Simulation summary

[DFT (PBEsol)] CoNi2Ag [R-3m]: single-crystal elastic constant C12 = 142.7 GPa, single-crystal elastic constant C13 = 108.7 GPa, single-crystal elastic constant C33 = 316.2 GPa, single-crystal elastic constant C44 = 57.07 GPa, maximum spin magnetic moment on a single atom = 1.795 Bohr magnetons, Poisson's ratio from the Hill-averaged bulk and shear moduli = 0.328
[DFT-LDA] L12 Co3Pt: single-crystal elastic constant C12 = 210.7 GPa, single-crystal elastic constant C44 = 183.2 GPa, maximum spin magnetic moment on a single atom = 1.648 Bohr magnetons, Poisson's ratio from the Hill-averaged bulk and shear moduli = 0.290, polycrystalline longitudinal sound velocity = 5.621 km s⁻¹, transverse acoustic velocity vT in polycrystalline form = 3.058 km s⁻¹
[DFT (PBEsol)] Sr2EuAl [P4mm]: single-crystal elastic constant C12 = 10.03 GPa, single-crystal elastic constant C13 = 12.98 GPa, single-crystal elastic constant C33 = 24.50 GPa, single-crystal elastic constant C44 = 16.33 GPa, maximum spin magnetic moment on a single atom = 6.903 Bohr magnetons, Poisson's ratio from the Hill-averaged bulk and shear moduli = 0.204
[DFT (PBEsol)] tetragonal CoFe2Mn [I4/mmm] (remark: doubtful): single-crystal elastic constant C12 = 141.8 GPa, single-crystal elastic constant C13 = 123.5 GPa, single-crystal elastic constant C33 = 303.9 GPa, single-crystal elastic constant C44 = 180.8 GPa, maximum spin magnetic moment on a single atom = 2.257 Bohr magnetons, Poisson's ratio from the Hill-averaged bulk and shear moduli = 0.202
[DFT (PBEsol)] tetragonal PdCo2Pt [P4mm]: single-crystal elastic constant C12 = 116.8 GPa, single-crystal elastic constant C13 = 188.9 GPa, single-crystal elastic constant C33 = 311.5 GPa, single-crystal elastic constant C44 = 127.5 GPa, maximum spin magnetic moment on a single atom = 1.872 Bohr magnetons, Poisson's ratio from the Hill-averaged bulk and shear moduli = 0.312
[DFT-LDA] tetragonal CuCo2Hf [P4/mmm]: single-crystal elastic constant C12 = 161.1 GPa, single-crystal elastic constant C13 = 175.1 GPa, single-crystal elastic constant C33 = 298.3 GPa, single-crystal elastic constant C44 = 126.3 GPa, maximum spin magnetic moment on a single atom = 0.309 Bohr magnetons, Poisson's ratio from the Hill-averaged bulk and shear moduli = 0.302
[DFT (PBEsol)] Mn2FeZn [P4/mmm]: single-crystal elastic constant C12 = 148.6 GPa, single-crystal elastic constant C13 = 137.7 GPa, single-crystal elastic constant C33 = 211.2 GPa, single-crystal elastic constant C44 = 143.3 GPa, maximum spin magnetic moment on a single atom = 2.346 Bohr magnetons, Poisson's ratio from the Hill-averaged bulk and shear moduli = 0.274
[DFT (PBEsol)] rhombohedral ZnMnSe2 [R-3m] (remark: not the ground state): single-crystal elastic constant C12 = 33.55 GPa, single-crystal elastic constant C13 = 53.44 GPa, single-crystal elastic constant C33 = 132.7 GPa, single-crystal elastic constant C44 = 32.07 GPa, maximum spin magnetic moment on a single atom = 4.258 Bohr magnetons, Poisson's ratio from the Hill-averaged bulk and shear moduli = 0.290
[DFT (PBEsol)] FeIrNi [I4mm]: single-crystal elastic constant C12 = 124.2 GPa, single-crystal elastic constant C13 = 194.4 GPa, single-crystal elastic constant C33 = 312.5 GPa, single-crystal elastic constant C44 = 170.0 GPa, maximum spin magnetic moment on a single atom = 2.280 Bohr magnetons, Poisson's ratio from the Hill-averaged bulk and shear moduli = 0.280
[DFT (PBEsol)] tetragonal IrMn2Ge [P4/mmm]: single-crystal elastic constant C12 = 198.7 GPa, single-crystal elastic constant C13 = 161.6 GPa, single-crystal elastic constant C33 = 349.2 GPa, single-crystal elastic constant C44 = 125.0 GPa, maximum spin magnetic moment on a single atom = 2.454 Bohr magnetons, Poisson's ratio from the Hill-averaged bulk and shear moduli = 0.303
[DFT (PBEsol)] CoAg2Cu [P4/mmm]: single-crystal elastic constant C12 = 91.44 GPa, single-crystal elastic constant C13 = 126.2 GPa, single-crystal elastic constant C33 = 174.3 GPa, single-crystal elastic constant C44 = 72.50 GPa, maximum spin magnetic moment on a single atom = 1.773 Bohr magnetons, Poisson's ratio from the Hill-averaged bulk and shear moduli = 0.352
[DFT (PBEsol)] rhombohedral Co2AuLa [R3m]: single-crystal elastic constant C12 = 71.02 GPa, single-crystal elastic constant C13 = 77.13 GPa, single-crystal elastic constant C33 = 131.5 GPa, single-crystal elastic constant C44 = 25.43 GPa, maximum spin magnetic moment on a single atom = 1.488 Bohr magnetons, Poisson's ratio from the Hill-averaged bulk and shear moduli = 0.352
[DFT (PBEsol)] CoNi3 [I4/mmm]: single-crystal elastic constant C12 = 189.1 GPa, single-crystal elastic constant C13 = 185.1 GPa, single-crystal elastic constant C33 = 331.2 GPa, single-crystal elastic constant C44 = 163.3 GPa, maximum spin magnetic moment on a single atom = 1.734 Bohr magnetons, Poisson's ratio from the Hill-averaged bulk and shear moduli = 0.284 [measured: CoNi3 (alloy, Fm-3m): ordered moment = 1.9 μB (for Co, neutron diffuse scattering)]
[DFT (PBEsol)] tetragonal NiCo2Nb [P4/mmm]: single-crystal elastic constant C12 = 168.5 GPa, single-crystal elastic constant C13 = 192.5 GPa, single-crystal elastic constant C33 = 365.5 GPa, single-crystal elastic constant C44 = 164.4 GPa, maximum spin magnetic moment on a single atom = 0.401 Bohr magnetons, Poisson's ratio from the Hill-averaged bulk and shear moduli = 0.275
[DFT (PBEsol)] tetragonal Pd3Fe [I4/mmm]: single-crystal elastic constant C12 = 176.0 GPa, single-crystal elastic constant C13 = 170.5 GPa, single-crystal elastic constant C33 = 264.5 GPa, single-crystal elastic constant C44 = 106.8 GPa, maximum spin magnetic moment on a single atom = 3.270 Bohr magnetons, Poisson's ratio from the Hill-averaged bulk and shear moduli = 0.336 [measured: Pd3Fe (Pm-3m): ordered moment = 3 μB (for Fe, atomically ordered, neutron diffraction)]
[DFT (PBEsol)] tetragonal Pt2RuV [P4/mmm]: single-crystal elastic constant C12 = 228.6 GPa, single-crystal elastic constant C13 = 203.8 GPa, single-crystal elastic constant C33 = 469.1 GPa, single-crystal elastic constant C44 = 207.8 GPa, maximum spin magnetic moment on a single atom = 0.364 Bohr magnetons, Poisson's ratio from the Hill-averaged bulk and shear moduli = 0.259
[DFT (PBEsol)] cubic CrMoTi2 [Fm-3m] (remark: not the ground state): single-crystal elastic constant C12 = 110.3 GPa, single-crystal elastic constant C44 = 35.30 GPa, maximum spin magnetic moment on a single atom = 1.594 Bohr magnetons, Poisson's ratio from the Hill-averaged bulk and shear moduli = 0.369, polycrystalline longitudinal sound velocity = 5.434 km s⁻¹, transverse acoustic velocity vT in polycrystalline form = 2.478 km s⁻¹
[rVV10] cubic Au3Cr [Pm-3m]: single-crystal elastic constant C12 = 113.5 GPa, single-crystal elastic constant C44 = 30.12 GPa, maximum spin magnetic moment on a single atom = 3.938 Bohr magnetons, Poisson's ratio from the Hill-averaged bulk and shear moduli = 0.413, polycrystalline longitudinal sound velocity = 3.212 km s⁻¹, transverse acoustic velocity vT in polycrystalline form = 1.236 km s⁻¹
[DFT (PBEsol)] cubic GaIrRuV [F-43m]: single-crystal elastic constant C12 = 232.3 GPa, single-crystal elastic constant C44 = 111.0 GPa, maximum spin magnetic moment on a single atom = 0.916 Bohr magnetons, Poisson's ratio from the Hill-averaged bulk and shear moduli = 0.367, polycrystalline longitudinal sound velocity = 5.330 km s⁻¹, transverse acoustic velocity vT in polycrystalline form = 2.446 km s⁻¹
[DFT (PBEsol)] tetragonal CuIn2Co [P4/mmm] (remark: not the ground state): single-crystal elastic constant C12 = 101.4 GPa, single-crystal elastic constant C13 = 109.5 GPa, single-crystal elastic constant C33 = 142.2 GPa, single-crystal elastic constant C44 = 63.38 GPa, maximum spin magnetic moment on a single atom = 0.702 Bohr magnetons, Poisson's ratio from the Hill-averaged bulk and shear moduli = 0.350
[BEEF-vdW] NbFeCoSi [F-43m]: single-crystal elastic constant C12 = 181.0 GPa, single-crystal elastic constant C44 = 97.32 GPa, maximum spin magnetic moment on a single atom = 1.127 Bohr magnetons, Poisson's ratio from the Hill-averaged bulk and shear moduli = 0.341, polycrystalline longitudinal sound velocity = 6.435 km s⁻¹, transverse acoustic velocity vT in polycrystalline form = 3.159 km s⁻¹
[DFT (PBEsol)] tetragonal Au2TiSc [P4/mmm]: single-crystal elastic constant C12 = 118.6 GPa, single-crystal elastic constant C13 = 122.5 GPa, single-crystal elastic constant C33 = 165.6 GPa, single-crystal elastic constant C44 = 53.35 GPa, maximum spin magnetic moment on a single atom = 0.465 Bohr magnetons, ħω_p (directional average) = 4.404 eV
[DFT (PBEsol)] TaPd2Ni [P4/mmm]: single-crystal elastic constant C12 = 218.7 GPa, single-crystal elastic constant C13 = 183.6 GPa, single-crystal elastic constant C33 = 329.9 GPa, single-crystal elastic constant C44 = 13.11 GPa, maximum spin magnetic moment on a single atom = 0.104 Bohr magnetons, Poisson's ratio from the Hill-averaged bulk and shear moduli = 0.425
[DFT (PBEsol)] cubic CuRh [Pm-3m]: single-crystal elastic constant C12 = 215.9 GPa, single-crystal elastic constant C44 = 144.6 GPa, maximum spin magnetic moment on a single atom = 0.653 Bohr magnetons, Poisson's ratio from the Hill-averaged bulk and shear moduli = 0.393
[BEEF-vdW] hexagonal GaKGe [P63/mmc]: single-crystal elastic constant C12 = 19.89 GPa, single-crystal elastic constant C13 = 4.93 GPa, single-crystal elastic constant C33 = 34.54 GPa, single-crystal elastic constant C44 = 10.54 GPa, Poisson's ratio from the Hill-averaged bulk and shear moduli = 0.207, polycrystalline longitudinal sound velocity = 3.829 km s⁻¹
[DFT (PBEsol)] tetragonal CsKO [P4/nmm] (remark: doubtful: the cell is unstable against strain in DFT): single-crystal elastic constant C12 = 15.15 GPa, single-crystal elastic constant C13 = 14.76 GPa, single-crystal elastic constant C33 = 41.28 GPa
[DFT (PBEsol)] tetragonal AuCo2Hf [P4/mmm]: single-crystal elastic constant C12 = 140.4 GPa, single-crystal elastic constant C13 = 157.1 GPa, single-crystal elastic constant C33 = 295.5 GPa, single-crystal elastic constant C44 = 137.8 GPa, maximum spin magnetic moment on a single atom = 0.555 Bohr magnetons, Poisson's ratio from the Hill-averaged bulk and shear moduli = 0.272
[DFT (PBEsol)] cubic ZnCo [Pm-3m]: single-crystal elastic constant C12 = 171.9 GPa, single-crystal elastic constant C44 = 146.5 GPa, Poisson's ratio from the Hill-averaged bulk and shear moduli = 0.330
[r2SCAN meta-GGA] MnRuCoAl [F-43m]: single-crystal elastic constant C12 = 173.1 GPa, single-crystal elastic constant C44 = 154.5 GPa, maximum spin magnetic moment on a single atom = 2.968 Bohr magnetons, Poisson's ratio from the Hill-averaged bulk and shear moduli = 0.301, polycrystalline longitudinal sound velocity = 6.316 km s⁻¹, transverse acoustic velocity vT in polycrystalline form = 3.370 km s⁻¹
[DFT (PBEsol)] tetragonal NiRh2Co [I-4m2]: single-crystal elastic constant C12 = 192.5 GPa, single-crystal elastic constant C13 = 182.1 GPa, single-crystal elastic constant C33 = 381.2 GPa, single-crystal elastic constant C44 = 159.2 GPa, maximum spin magnetic moment on a single atom = 1.430 Bohr magnetons, Poisson's ratio from the Hill-averaged bulk and shear moduli = 0.281
[DFT (PBEsol)] NiCoSe2 [R-3m]: single-crystal elastic constant C12 = 55.53 GPa, single-crystal elastic constant C13 = 86.79 GPa, single-crystal elastic constant C33 = 340.8 GPa, single-crystal elastic constant C44 = 16.09 GPa, maximum spin magnetic moment on a single atom = 0.467 Bohr magnetons, Poisson's ratio from the Hill-averaged bulk and shear moduli = 0.372
[DFT (PBEsol)] tetragonal PdPtFeNb [I-4m2]: single-crystal elastic constant C12 = 203.8 GPa, single-crystal elastic constant C13 = 185.4 GPa, single-crystal elastic constant C33 = 303.4 GPa, single-crystal elastic constant C44 = 131.0 GPa, maximum spin magnetic moment on a single atom = 2.124 Bohr magnetons, Poisson's ratio from the Hill-averaged bulk and shear moduli = 0.319